FeTeBr7 (P1): theory against experiment

Volume: calculated: r2SCAN+U+rVV10 32.94 Å³/atom; r2SCAN+rVV10 32.71 Å³/atom | expt.: 33.42 Å³/atom (diffraction)